According to PET-OMat-S+D3(BJ) (machine-learned potential), the (11-20) surface of Na2PdC2 [P-3m1] (6.7 Å film) has a surface energy of 0.6 J/m2.
At the DFT-PBEsol level, tetragonal Cu₄Ag₂RhCo [P4/nmm] shows a density of states within about 0.4 eV of the Fermi level of 0.858 states/eV per atom, a spin polarisation near the Fermi level of -47.70 % and a largest spin moment on one atom of 1.601 μB.
According to DFT-PBEsol, Cu substituting for Ni in YNi2Si2 [I4/mmm] (10% Cu) has a density of states within about 0.4 eV of the Fermi level of 0.549 states/eV per atom.
At the SevenNet-l3i5 (machine-learned potential) level, the (1 1 0) surface of cubic NiPtSi [F4̄3m] (7.8 Å thick film) shows a surface energy of 1.3 J/m2.
At the SCAN level, the (0 1 0) surface of orthorhombic ditantalum pentoxide (Ta₂O₅) [Cmmm] (19.7 Å thick film) (remark: doubtful: it includes the strain energy of another functional's geometry) shows a surface energy of 0.8 J/m2.
At the r2SCAN+D4 level, a sheet of InGaS2 [R3m] (4 layers) shows a calculated smallest direct gap of 1.237 eV.
At the DFT (r2SCAN) level, a sheet of Ga2TeS (remark: doubtful) shows an electron affinity of 4.4 eV.
As measured, bulk InAs (F-43m) has a band gap of 0.36 eV. According to r2SCAN+D4, the (0 0 1) surface of cubic indium monoarsenide (InAs) [Pa3̄] (11.1 Å thick film) has a calculated band gap of 0.6 eV.
At the PET-OMat-S+D3(BJ) (machine-learned potential) level, Sn3SSe5 [P31m] shows a shear modulus (Hill average) of 19.22 GPa, a Young's modulus (Hill average) of 49.46 GPa, an elastic constant C11 of 110.8 GPa, an elastic constant C12 of 37.39 GPa, an elastic constant C13 of 19.14 GPa and an elastic constant C33 of 35.60 GPa.
In experiments on Mg (P63/mmc), the mean surface energy is 0.79 J/m². According to PET-OMat-S (machine-learned potential), the (0001) surface of hcp elemental magnesium (15.4 Å thick film) has a surface energy of 0.5 J/m2.
At the PBE+D3(BJ) level, the (0001) surface of α-gallium sesquioxide [R3̄c] (9.1 Å thick film) shows a surface energy of 1.5 J/m2.
According to DFT-PBE, a (110)-oriented film of aluminium arsenide (AlAs) (ca. 14 Å thick) has an ionization energy of 5.3 eV.
According to r2SCAN+rVV10, triclinic TaYBr₅Cl₃ [P1] (remark: doubtful: it includes the strain energy of another functional's geometry) has an energy of mixing from YTaCl8 and YTaBr8 in the P2 structure of 2.292 meV/atom.
At the TPSS level, cubic InCdNb₆ [Pm3̄] shows an energy of formation of 0.1 eV/atom.
At the DFT (r2SCAN) level, the (1 0 0) surface of orthorhombic Ga₃PAsSb [Imm2] (6.0 Å thick film) (remark: doubtful: it includes the strain energy of another functional's geometry) shows a surface energy of 0.7 J/m2.
According to MEAM (force field), monoclinic CuCo₂ [P2/m] has a bulk modulus of 187 GPa.